Calculated properties

Formula & Symmetry & System & Theory & Volume [Å³/atom] & experiment \\
\hline
zinc-blende GaN & - & +2.25% uniaxial deformation along [111] & Tersoff (force field) & 11.5 & unstrained GaN (P63mc): volume = 11.52 Å³/atom (diffraction) \\
Al₂Ta₅C₃ & R3̄m, #166 & - & SevenNet-l3i5 (machine-learned potential) & 13.9 & - \\
Ge₂SiC & P3m1, #156 & pressure: 12 GPa & LAK & 16.7 & - \\
Sn₂Cu₃Ag₃ & Pmm2, #25 & +1% (001) biaxial strain & DFT-PBEsol & 16.2 & - \\
InB₂N₂Sb & P3m1, #156 & - & rev-vdW-DF2 & 12.2 & - \\
Y2Pt2BiSb & R3m & - & rev-vdW-DF2 & 24.9 & - \\
ordered Sc₀.₅Ga₀.₅N & C2/m, #12 & +1% (001) biaxial strain & DFT (LDA) & 10.3 & - \\
ordered GeS₀.₅Se₁.₅ & C2, #5 & +2% (100) biaxial strain & revPBE & 31.0 & - \\
In₂Sb₂Se₃Te₃ & Imm2, #44 & -1% uniaxial deformation along [001] & DFT-PBEsol & 27.3 & - \\
defect chalcopyrite Al₂ZnSe₄ & - & -2% uniaxial deformation along [001] & PET-OMat-S (machine-learned potential) & 24.7 & unstrained Al2ZnSe4 (I-4): volume = 23.58 Å³/atom (diffraction) \\
Si2GeO6 & C222 & - & PET-OMAD-S (machine-learned potential) & 14.7 & - \\
rock-salt CsBr & Fm-3m & -3% biaxial strain in the (001) plane & MACE-MPA-0 (machine-learned potential) & 47.1 & - \\
CSi₄ & C2/m, #12 & - & DFT-PBEsol & 15.6 & - \\
HfWMo2N4 & P3m1 & at 2.5 GPa & MACE-MPA-0 (machine-learned potential) & 10.5 & - \\
Na₃SbS₃ & R3c, #161 & pressure: 4 GPa & PET-OMat-S (machine-learned potential) & 20.7 & - \\
InCu₂Ag & F4̄3m, #216 & - & PET-MAD-S 1.6 (machine-learned potential) & 15.4 & - \\
ordered Mg₀.₅Zn₀.₅O & Pmn2₁, #31 & pressure: 10 GPa & AM05 & 11.2 & - \\
Cu₂CoTi & P4mm, #99 & pressure: 4.5 GPa & DFT-PBEsol & 11.8 & - \\
SnZnN₂ & P4̄m2, #115 & - & DFT-PBE & 13.9 & - \\
VTlGdO₄ & Pnma, #62 & - & PBE+U & 15.3 & - \\
ordered W₀.₇₅Mo₀.₂₅ & Cmmm, #65 & - & DFT-PBEsol & 15.6 & - \\
GaIn₆Sb₇ & R3m, #160 & -1.6% (0001) biaxial strain & PET-OMAD-S (machine-learned potential) & 33.0 & - \\
V₃TaO₈ & Cmmm, #65 & - & DFT-PBEsol & 10.2 & - \\
bcc Co & - & - & CHGNet 0.3.0 (machine-learned potential) & 11.0 & Co (Fm-3m): volume = 11.17 Å³/atom (diffraction) \\
Sc2AlInN4 & Pmmm & - & DFT-PBEsol & 10.9 & - \\
ordered Zr₀.₅Ti₀.₅N & C2/m, #12 & - & DFT-r2SCAN & 10.9 & - \\
PbZrBa₂O₆ & Fm3̄m, #225 & - & MACE-MPA-0 (machine-learned potential) & 15.9 & - \\
ZrO2 & Pca21 & +0.5% biaxial strain in the (001) plane & DFT-PBEsol & 11.3 & unstrained ZrO2 (Pca21): volume = 11.28 Å³/atom (diffraction) \\
C-type Lu₂O₃ & - & - & PW91 & 14.3 & volume = 14.04 Å³/atom (diffraction) \\
SbTaSe₄ & P6̄m2, #187 & - & PBE+D3(BJ) & 23.3 & - \\
Ti2NbN3 & P-3m1 & -1.5% biaxial strain in the (0001) plane & DFT-PBE & 9.8 & - \\
L12 ScIr3 & Pm-3m & - & SevenNet-0 (machine-learned potential) & 15.4 & - \\